DFT results

Compound & Symmetry & System & Method & Remark & Result & experimental value \\
\hline
SnHfO$_{4}$(100) slab & Cmmm, #65 & 13.6 Å thick & HSE06@PBE & - & electron affinity 5.62 eV & - \\
bct Sn & I4/mmm & - & PBEsol & - & N(E) within ~0.4 eV of E$_{F}$ 0.524 states/eV per atom & - \\
NbVO$_{4}$(100) slab & Imm2, #44 & 4.0 Å thick & PBE & - & electron affinity 3.94 eV & - \\
AlIn$_{2}$PAs$_{2}$ & Cm, #8 & - & r²SCAN & doubtful: it includes the strain energy of another functional's geometry & E$_{f}$ -0.47 eV atom⁻¹ & - \\
IrTe$_{2}$ (iridium ditelluride) & Pa$\bar{3}$, #205 & - & PBE & - & lattice parameter along the a axis 6.541 angstrom; calculated density 10.62 g/cm^3; average nearest-neighbor distance 2.697 angstrom; separation of the closest pair of atoms 2.697 angstrom & a = 6.432 Å (powder); IrTe2 (P-3m1): density = 10.3 g/cm³ (X-ray density) \\
Tl3VS4 & I-43m & - & MACE-MPA-0 (machine-learned potential) & - & E$_{f}$ -0.62 eV atom⁻¹ & - \\
Be$_{4}$CdSe$_{5}$ & I$\bar{4}$m2, #119 & - & LAK & doubtful: it includes the strain energy of another functional's geometry & E$_{f}$ -0.79 eV atom⁻¹ & - \\
MoPt2-type Pt$_{2}$V(001) slab & - & 16.8 Å thick & r²SCAN & - & N(E) within ~0.2 eV of E$_{F}$ 1.001 states/eV per atom & - \\